[PBEsol+DMFT] RhZn2Ga in P63/mmc, (0001) surface, 11.9 Å film: calculated band gap = 0.0 eV
[vdW-DF2] (110)-oriented tetragonal Sc3Zr surface in P4/mmm, 4.5 Å film: calculated band gap = 0.0 eV
[hybrid DFT (HSE06)] (11-20)-oriented rhombohedral SrCa2Zn2Si2 surface in R-3m, 10.4 Å film: calculated band gap = 0.0 eV
[rVV10] hexagonal Sc3Hf3MnSe2 in P-62m: calculated band gap = 0.0 eV
[hybrid DFT (HSE06)] orthorhombic Fe2Co2SiGe in Pmn2_1: calculated band gap = 0.0 eV
[hybrid DFT (HSE06)] (100)-oriented monoclinic Ca2Zr3O8 surface in C2/m, 10.5 Å film: calculated band gap = 4.6 eV
[hybrid DFT (HSE06)] (10-10)-oriented hexagonal LuPtSn surface in P-62m, 19.1 Å film: calculated band gap = 0.0 eV
[hybrid DFT (HSE06)] (10-10)-oriented rhombohedral FrICl2 surface in R-3m, 10.9 Å film: calculated band gap = 3.5 eV
[DFT (r2SCAN)] Ga3AlP3As in Pm: calculated band gap = 1.6 eV
[hybrid DFT (HSE06)] (0001)-oriented rhombohedral Ta2W3 surface in R-3m, 13.9 Å film: calculated band gap = 0.0 eV
[hybrid DFT (HSE06)] Y2TeSe in P4mm, (110) surface, 8.7 Å film: calculated band gap = 0.0 eV
[HSE12s] (010)-oriented monoclinic K2HSBr surface in P2_1/m, 7.2 Å film: calculated band gap = 3.9 eV
[DFT (r2SCAN)] (001)-oriented tetragonal Rb2SrSnTe4 surface in I-42m, 11.9 Å film: calculated band gap = 1.2 eV
[hybrid DFT (HSE06)] (100)-oriented zircon-type thulium vanadate surface, 7.1 Å film: calculated band gap = 4.6 eV [experiment: bulk TmVO4 (I41/amd): band gap = 3.7 eV (optical measurement)]
[HISS] W2RuNi, film with its surfaces parallel to the (100) planes, about 8 Å thick ({110} on the underlying tetragonal axes), with Co for the outermost Ni: calculated band gap = 0.0 eV
[WC] YLuS3 in Cmcm: calculated band gap = 0.7 eV
[hybrid DFT (HSE06)] orthorhombic HfRh6Al5 in Cmmm: calculated band gap = 0.0 eV
[MS-B86bl] monoclinic Y5SiSe5 in C2/m: calculated band gap = 0.0 eV
[PBEsol+D3] (010)-oriented orthorhombic rubidium tin trichloride surface in Amm2, 19.0 Å film (remark: doubtful: the cells may differ in a second way, such as a distortion that only some of them made, so their differences needn't come from the stated change): calculated band gap = 1.8 eV
[DFT (r2SCAN)] hexagonal Hf3IrAl3Si2 in P-62m: calculated band gap = 0.0 eV
[r2SCAN+SOC] La2IrRhB2N2 in P-4m2: calculated band gap = 0.0 eV
[DFT (LDA)] rhombohedral CsRhSe2 in R3m: calculated band gap = 0.7 eV
[HSE03] (10-10)-oriented trigonal Sn2NiF6 surface in P-3, 5.1 Å film: calculated band gap = 3.3 eV
[DFT-PBEsol] (11-20)-oriented trigonal Hf2ZrTiN4 surface in P3m1, 6.2 Å film: calculated band gap = 0.0 eV
[DFT-PBEsol] triclinic In4Hf3O12 in P1: calculated band gap = 2.6 eV
[DFT (r2SCAN)] orthorhombic Pd6AuIn5 in Immm: calculated band gap = 0.0 eV
[hybrid DFT (HSE06)] SrNiSi2 in R3m, (11-20) surface, 7.8 Å film: calculated band gap = 0.0 eV
[DFT (r2SCAN)] tetragonal Ni4PdGa3 in P4/mmm: calculated band gap = 0.0 eV
[hybrid DFT (HSE06)] (010)-oriented orthorhombic CoSn4 surface in Ccce, 17.2 Å film: calculated band gap = 0.0 eV
[hybrid DFT (HSE06)] Ba2UCoO6 in Fm-3m (remark: doubtful): calculated band gap = 0.0 eV
[DFT (r2SCAN)] SrMgGa in Pnma: calculated band gap = 0.0 eV
[hybrid DFT (HSE06)] CsNaHgF6 in P312, (11-20) surface, 11.8 Å film (remark: doubtful: the cells may differ in a second way, such as a distortion that only some of them made, so their differences needn't come from the stated change): calculated band gap = 0.3 eV